First-principles data

LiCdSBr (P3m1, trigonal) by MN12-SX -> calculated direct gap Eg,dir 2.766 eV
ordered Mg0.5Zn0.5O (I41/amd, tetragonal), at 7.5 GPa by r2SCAN -> calculated direct gap Eg,dir 4.232 eV; vs experimental value: Mg0.5Zn0.5O (alloy, P63mc): band gap 4.5 eV (film)
β-Si3N4, -2.25% uniaxial strain along [11-20], other dimensions held by GFN1-xTB (tight binding) -> calculated direct gap Eg,dir 5.436 eV; vs experimental value: unstrained Si3N4 (γ, spinel, Fd-3m): band gap 5.05 eV (direct)
Ba2AuAs (R-3m, rhombohedral) by r2SCAN+D4 -> calculated direct gap Eg,dir 0.810 eV
Zn2Pb3Te5 (I-4m2, tetragonal) by HSE06 -> calculated direct gap Eg,dir 1.142 eV
In5Al2P7 (R3m) by HSE06 -> calculated direct gap Eg,dir 1.898 eV, hole conductivity effective mass (directional harmonic mean) 0.256 m_0
NaLi2As (R3m, rhombohedral) by HSE06 -> calculated direct gap Eg,dir 0.951 eV
Mg2Cd3S3Te2 (R3m) by revM06 -> calculated direct gap Eg,dir 2.364 eV
LaSH (P63/mmc, hexagonal) by PBEsol -> calculated direct gap Eg,dir 2.072 eV
InAlB2P4 (Pmm2, orthorhombic), at 5 GPa by LDA (remark: doubtful: the gap is so narrow that the bands may be crossed or inverted) -> calculated direct gap Eg,dir 0.201 eV
YHf2NbO8 (I-4, tetragonal) by HSE06 -> calculated direct gap Eg,dir 5.128 eV
Cd2InGa3O8 (R-3m, rhombohedral) by LDA -> calculated direct gap Eg,dir 1.403 eV
BaZnBO3F (P-6, hexagonal) by HSE06 -> calculated direct gap Eg,dir 6.101 eV
BeZnTe2 (P-4m2, tetragonal), +0.8% uniaxial strain along [110] by PBEsol -> calculated direct gap Eg,dir 1.935 eV
Pb3MgS2Se2 (R3m) by revM11 -> calculated direct gap Eg,dir 5.896 eV
W3MoS3Se5 (P3m1), -2% biaxial strain in the (0001) plane by HSE06+D3(BJ) -> calculated direct gap Eg,dir 1.678 eV
α-quartz GeO2 (P3121, trigonal), +1.5% biaxial strain in the (0001) plane by HSE06 -> calculated direct gap Eg,dir 5.548 eV, ΔE vs. the undeformed cell 1.342 meV per atom, mean biaxial stress (tension positive) 1.028 GPa; vs experimental value: unstrained GeO2 (hexagonal, quartz type, P3121): band gap 6.6 eV
rutile SnO2 (P42/mnm) by GW (G0W0 from PBEsol) -> calculated direct gap Eg,dir 2.514 eV; vs experimental value: band gap 3.5 eV (rutile)
TiPtS2Se2 (Cm, monoclinic) by HSE03 -> calculated direct gap Eg,dir 1.143 eV
ZnGaAlS2O2 (C2, monoclinic), +1% biaxial strain in the (001) plane by B1WC -> calculated direct gap Eg,dir 2.813 eV, ΔE vs. the undeformed cell 1.627 meV per atom, mean biaxial stress (tension positive) 1.769 GPa
BaRu2S4O2 (C2, monoclinic) by SCAN+rVV10 (remark: doubtful: the gap is so narrow that the bands may be crossed or inverted) -> calculated direct gap Eg,dir 0.120 eV
Mg2Hg2Se3Te (P3m1, trigonal), +1% biaxial strain in the (0001) plane by HSE06 -> calculated direct gap Eg,dir 0.824 eV, ΔE vs. the undeformed cell 1.477 meV per atom, mean biaxial stress (tension positive) 0.792 GPa
2H-AlN, -2% uniaxial strain along [0001] by LDA -> calculated direct gap Eg,dir 4.255 eV; vs experimental value: unstrained AlN (wurtzite, P63mc): band gap 6.2 eV (300 K, direct)
rock-salt NaF (Fm-3m), +1.5% biaxial strain in the (111) plane by LDA -> calculated direct gap Eg,dir 6.248 eV; vs experimental value: unstrained NaF (Fm-3m): band gap 11.5 eV (approximate value)
ordered Mg0.5Cd0.5S (R3m, rhombohedral) by evGW0@r2SCAN -> calculated direct gap Eg,dir 3.476 eV
rock-salt GaN (Fm-3m), -2% uniaxial strain along [001] by r2SCAN -> calculated direct gap Eg,dir 3.345 eV; vs experimental value: unstrained GaN (wurtzite, P63mc): band gap 3.45 eV (298 K)
RbK2P (Fm-3m, cubic) by HSE06 -> calculated direct gap Eg,dir 1.615 eV
LaYV2O8 (I-4, tetragonal), -3% biaxial strain in the (100) plane, other dimensions held by HISS -> calculated direct gap Eg,dir 5.236 eV
NaO (P63/mmc, hexagonal) by r2SCAN -> calculated direct gap Eg,dir 2.449 eV
Mg3Pb3Se5Te (P3m1), on the lattice of Mg3Cd3Se5Te by PBEsol0+SOC -> calculated direct gap Eg,dir 1.792 eV
CaMoSe4 (I41/a) by GW (G0W0 from HSE06) -> calculated direct gap Eg,dir 1.150 eV
In4AlPAs4 (Imm2) by PBEsol (remark: doubtful: the gap is so narrow that the bands may be crossed or inverted) -> calculated direct gap Eg,dir 0.119 eV